First-principles data

Compound  Space group  Case  Method  Remark  Result  lab value
Ba3SnS4  R3m, rhombohedral  -  r2SCAN  -  clamped-ion permittivity ε∞ computed with the r2SCAN functional 5.25  -
ZrGa2  Fd-3m  -  r2SCAN  -  V/N 17.0 Å3/atom  ZrGa2 (Cmmm): volume 17.69 Å³/atom (diffraction)
RuH  Fm-3m  -  PBEsol with the coupling to phonons  -  Sommerfeld coefficient 3.91 mJ/(mol K²)  -
Mg2BeP2  P3m1  -  r2SCAN  -  ΔEf -0.60 eV atom⁻¹  -
Sm2MoSiO8  I-4  -  r2SCAN  without LO-TO splitting  highest optical phonon frequency at Γ 909 cm-1  -
W2MoTe2Se4  Amm2  -  r²SCAN+D4  -  ΔEf -0.46 eV atom⁻¹  -
RbSrBiO3  P-3m1, trigonal  temperature: 300  Boltzmann equation in PET-MAD, on a structure that the potential relaxed and DFT didn't  -  coherence fraction κC/κL at 300 K (MLIP, BTE) 24 %; 4-phonon scattering normalised by total scattering for heat-transporting modes at 300 K (phonon Boltzmann equation, MLFF) 35 %; Λ50 at 300 K (phonon BTE, MLIP) 3.9 nm  -
OsSbP  Pmn2_1, orthorhombic  -  r²SCAN+rVV10  -  V/N 17.9 Å3/atom  -
NaGaTe2  I-42d  -  DD-r²SCANH with spin-orbit coupling  -  DD-r²SCANH direct–fundamental gap difference Eg,dir − Eg 0.00 eV  -
TlSbO3  Fd-3m, cubic  -  r²SCAN+rVV10  -  net spin moment 0.00 μ_B/atom  -
Rb2Pt3S4  Fmmm, orthorhombic  -  r²SCAN+rVV10  -  ΔEf -0.83 eV atom⁻¹  -
Pb3MgNb2O9 (PMN)  Cmmm, orthorhombic  gap: HSE06, wavelength: 589, thickness: 500  PBE with spin-orbit coupling, by independent particles and with the shift to HSE06's gap  -  independent-particle electronic dielectric constant ε∞ with SOC 6.88  -
Sr2GaN2I  R-3m, rhombohedral  -  r²SCAN+rVV10  -  ΔEf -1.04 eV atom⁻¹  -
Li8SnO6  Cm  -  HSE06  -  calculated band gap 4.07 eV  -
H2O (dihydrogen monoxide)  P4_2nm, tetragonal  -  r²SCAN+rVV10  -  net spin moment 0.00 μ_B/atom  -
MgIrB  P6222  -  r2SCAN  -  α_sol (flat surface) 54 %; plasmonic FOM (−Re ε/Im ε) at 633 nm 0.00; optical reflectivity at a wavelength of 633 nm 45 %; visible light transmittance of a film 10 nm thick 23 %; reflectance difference between polarizations at 633 nm 13 points; intermediate principal plasma energy normalized to the largest 1  -
Hf2NbIn  P4/mmm, tetragonal  -  r²SCAN+rVV10  -  V/N 20.6 Å3/atom  -
CaPb5Sn2  I4/mmm, tetragonal  -  PBE  -  density 8.94 g/cm³; E_compound − E_competing phases 42 meV/atom; cohesive energy per atom 3.02 eV atom⁻¹; DOS at EF 0.52 per eV per atom  -
MoRu  Pmma, orthorhombic  -  r2SCAN  -  net spin moment 0.00 μ_B/atom  -
LaI3  Cmcm  -  HSE06+D3  -  ΔEf -1.76 eV atom⁻¹  formation enthalpy -167.4 kcal/mol (298 K)
cristobalite-type phosphoryl nitride  I2_12_12_1, orthorhombic  -  HSE06  -  ΔEf -1.22 eV atom⁻¹  PON (alloy, I-42d): formation enthalpy -371.7 kJ/mol (298 K, high-temperature solution calorimetry in sodium molybdate melt)
NaCuTiS3  Pnma  -  r²SCAN with independent particles and HSE06's gap  -  maximum theoretical power conversion efficiency (PCE) of a solar absorber layer 50 nm thick 12.9 %  -
CaO2  Cmce  -  r2SCAN  -  V/N 12.6 Å3/atom  -
PbSnTe2  R-3m, rhombohedral  -  HSE06  -  calculated band gap 0.66 eV  -
Na2PtH2  Immm  -  r2SCAN  -  line resistivity at 8 nm linewidth and 300 K (square cross-section, r2SCAN) 9.0 micro-ohm cm  -
Na2MgSnS4  I-4, tetragonal  -  r2SCAN  -  net spin moment 0.00 μ_B/atom  -
CeThN2Te  Cmmm  -  HSE06  -  calculated band gap 1.62 eV  -
Li3PbSb3Te7  R3, rhombohedral  -  r²SCAN+rVV10  -  density 6.05 g/cm³; E_compound − E_competing phases 19 meV/atom; cohesive energy per atom 2.92 eV atom⁻¹  -
YAgSn  P6_3mc, hexagonal  -  r2SCAN  -  mean absorption cross section per unit volume of a small sphere in water at wavelengths from 700 to 1350 nm 2.6 μm² per μm³; mean absorption cross section per unit volume of a small sphere in water at wavelengths from 400 to 700 nm 13.1 μm² per μm³  -
perovskite thallium nickelate  -  -  r²SCAN+U  -  maximum atomic magnetic moment μ_max 1.55 μ_B; spontaneous magnetization 0.22 T; E(lowest non-FM order) − E(FM) 18 meV per magnetic atom  -
HoCu3Cl6  R3, rhombohedral  -  r2SCAN  -  ΔEf -1.37 eV atom⁻¹  -
eta-Ta2N3  -  -  r2SCAN  -  net spin moment 0.00 μ_B/atom  -